First-principles data

- CNTi2 (R-3m, #166), (11-20) slab, 4.5 Å film: vdW-DF2 density of states within about 0.2 eV of the Fermi level 0.448 states/eV per atom
- Al2CoRu (P4/mmm, #123), (110) slab, 10.3 Å film: LDA density of states within about 0.2 eV of the Fermi level 0.858 states/eV per atom
- delta-NW, (11-20) slab, 4.3 Å film: PBE density of states within about 0.2 eV of the Fermi level 0.674 states/eV per atom
- MoSi4W (C2/m, #12), (100) slab, 3.9 Å film: PBE density of states within about 0.2 eV of the Fermi level 1.084 states/eV per atom
- BCSc (P63/mmc, #194), (11-20) slab, 4.4 Å film: LDA density of states within about 0.2 eV of the Fermi level 0.500 states/eV per atom
- Ag2Al2Cu (Immm, #71), (001) slab, 20.4 Å film: PW91 (remark: doubtful) density of states within about 0.2 eV of the Fermi level 0.422 states/eV per atom
- Nb2WRuN3 (Imm2): PBEsol density of states within about 0.2 eV of the Fermi level 0.645 states/eV per atom
- MnO4V (Cmmm, #65), (100) slab, 9.4 Å film: RPBE density of states within about 0.2 eV of the Fermi level 0.223 states/eV per atom, spin polarisation near the Fermi level 99.28 %, largest spin moment on one atom 3.708 μB
- FeC2N2S2 (C2/m): rev-vdW-DF2 density of states within about 0.2 eV of the Fermi level 0.455 states/eV per atom, spin polarisation near the Fermi level -86.42 %, largest spin moment on one atom 3.372 μB [experiment: ordered moment 4.95 μB (for Fe, 10 K, neutron powder diffraction)]
- MnCoPdNi (Pmm2): PBE density of states within about 0.2 eV of the Fermi level 0.731 states/eV per atom, mean Fermi velocity 3.063 10⁵ m/s, spin polarisation near the Fermi level -48.78 %, largest spin moment on one atom 3.508 μB
- C2Ge3Si5 (Cm, #8), (010) slab, 5.3 Å film: r2SCAN (remark: doubtful: the cell's symmetry or starting geometry may have kept it from a lower structure) density of states within about 0.2 eV of the Fermi level 0.323 states/eV per atom
- Al2TaTi (Pmmm, #47): PBE density of states within about 0.2 eV of the Fermi level 0.621 states/eV per atom, mean Fermi velocity 4.175 10⁵ m/s
- Pb3Sn, thin (0001)-oriented layer, about 11 Å thick, with In for the outermost Pb: LDA (remark: doubtful) density of states within about 0.2 eV of the Fermi level 0.451 states/eV per atom
- Ru2TaTi (P4/mmm, #123), (110) slab, 6.5 Å film: PBEsol (remark: doubtful) density of states within about 0.2 eV of the Fermi level 0.761 states/eV per atom
- NaTl (Fd-3m, #227): PBE+D3(BJ) density of states within about 0.2 eV of the Fermi level 0.330 states/eV per atom, mean Fermi velocity 7.101 10⁵ m/s
- NiPt (R-3m), (11-20) surface, 8.0 Å film: PBEsol density of states within about 0.2 eV of the Fermi level 1.685 states/eV per atom, spin polarisation near the Fermi level -57.66 %, largest spin moment on one atom 0.896 μB